Calculated properties

With vdW-DF3-opt2, we obtain for monoclinic ordered Ta0.5Nb0.5OI3 (Cm) a volume of 30.8 Å³/atom. As measured, unstrained GeO2 (P42/mnm) has a volume of 9.20 Å³/atom (diffraction). Calculations on beta-cristobalite-type GeO2 (I-42d) (+3% biaxial strain in the (001) plane) with PBEsol+D3 yield a volume of 15.4 Å³/atom. Calculations on monoclinic WMo2S4Te2 (Cm) (+1% uniaxial strain along [010]) with PET-OMat-S+D3(BJ) (machine-learned potential) yield a volume of 19.9 Å³/atom. Experimentally, CF5NS2 (P-1) at ambient pressure has a volume of 15.72 Å³/atom (diffraction). Calculations on CF5NS2 (P-1) (at 2 GPa) with r²SCAN+D3(BJ) yield a volume of 13.1 Å³/atom. With MACE-MPA-0 (machine-learned potential), we obtain for tetragonal Ag3GeS4 (I-42m) a volume of 23.0 Å³/atom. Experiment gives Y3Au2 (P4/mbm) a volume of 25.38 Å³/atom (293 K, diffraction). With HSE06 hybrid DFT, we obtain for Y3Au2 (Cmmm) a volume of 26.8 Å³/atom. With PBEsol+SOC, we obtain for tetragonal ordered MgSe0.2Te0.8 (I-4m2) (-3% biaxial strain in the (001) plane) a volume of 31.2 Å³/atom. With HSE06 hybrid DFT, we obtain for cubic SrSnCl6 (Fm-3m) a volume of 37.8 Å³/atom. With rev-vdW-DF2, we obtain for tetragonal ScNbGe (P4/nmm) a volume of 19.0 Å³/atom. Calculations on Pt3Ni2Au (P4/mmm) with HSE06 hybrid DFT (remark: doubtful) yield a volume of 14.5 Å³/atom. Calculations on rhombohedral HgBe4S2Te3 (R3m) with DFT (PBEsol) yield a volume of 20.8 Å³/atom. Calculations on orthorhombic CGe3Si (Imm2) with r²SCAN+rVV10 yield a volume of 17.4 Å³/atom. Calculations on orthorhombic Zr2HgN (Cmcm) with HSE06 hybrid DFT yield a volume of 16.7 Å³/atom. With GAM, we obtain for orthorhombic Lu2HfC2 (Immm) a volume of 17.2 Å³/atom. Calculations on rhombohedral Sn3CdSSe3 (R3m) with PET-OMat-S (machine-learned potential) yield a volume of 26.3 Å³/atom. In experiments on unstrained CaMg2Sb2 (P-3m1), the volume is 28.51 Å³/atom (diffraction). With DFT (PBEsol), we obtain for trigonal CaMg2Sb2 (P-3m1) (+0.5% uniaxial strain along [11-20]) a volume of 27.9 Å³/atom. With DFT (PBEsol), we obtain for tetragonal VAu (P4/nmm) a volume of 15.0 Å³/atom. In experiments on MgSb2O6 (P42/mnm), the volume is 10.97 Å³/atom (diffraction). Calculations on monoclinic MgSb2O6 (C2/m) with DFT (PBEsol) yield a volume of 12.5 Å³/atom. With rigid-ion Morse (force field), we obtain for monoclinic ZnSnO3 (C2/m) a volume of 12.1 Å³/atom. With PET-MAD-S 1.6 (machine-learned potential), we obtain for tetragonal BaCdIn3 (I-4m2) (-1% uniaxial strain along [100]) a volume of 29.2 Å³/atom. Calculations on tetragonal Ca4GeP (P4/mmm) with DFT-LDA yield a volume of 27.3 Å³/atom. With HSE06 hybrid DFT, we obtain for tetragonal MgVGe (P4/nmm) (at 4 GPa) a volume of 15.9 Å³/atom. Calculations on Ga2Al5P7 (R3m) with PET-OMat-S+D3(BJ) (machine-learned potential) yield a volume of 20.2 Å³/atom. With vdW-DF2, we obtain for double perovskite Ba2LuSbO6 a volume of 15.8 Å³/atom. With SevenNet-l3i5 (machine-learned potential), we obtain for cubic NbAl (P2_13) a volume of 17.8 Å³/atom. Calculations on tetragonal PdAu2In (P4/mmm) with r²SCAN+rVV10 yield a volume of 17.3 Å³/atom. Measurements on unstrained AgGaSe2 (I-42d) find a volume of 24.26 Å³/atom (diffraction). Calculations on chalcopyrite AgGaSe2 (I-42d) (+1.6% uniaxial strain along [110]) with optB86b-vdW yield a volume of 25.1 Å³/atom. Calculations on monoclinic SrCa5O6 (C2/m) with HSE06 hybrid DFT yield a volume of 14.4 Å³/atom. Calculations on cubic SrYIr4 (F-43m) with HSE06 hybrid DFT yield a volume of 18.2 Å³/atom. With DFT (PBEsol), we obtain for trigonal CaLaAg2As2 (P-3m1) a volume of 22.3 Å³/atom. Calculations on tetragonal ordered PbS0.4Se0.6 (I4/mmm) with DFT-LDA yield a volume of 26.6 Å³/atom. With r2SCAN meta-GGA, we obtain for monoclinic PbCd2ZnSe4 (Pm) a volume of 28.5 Å³/atom.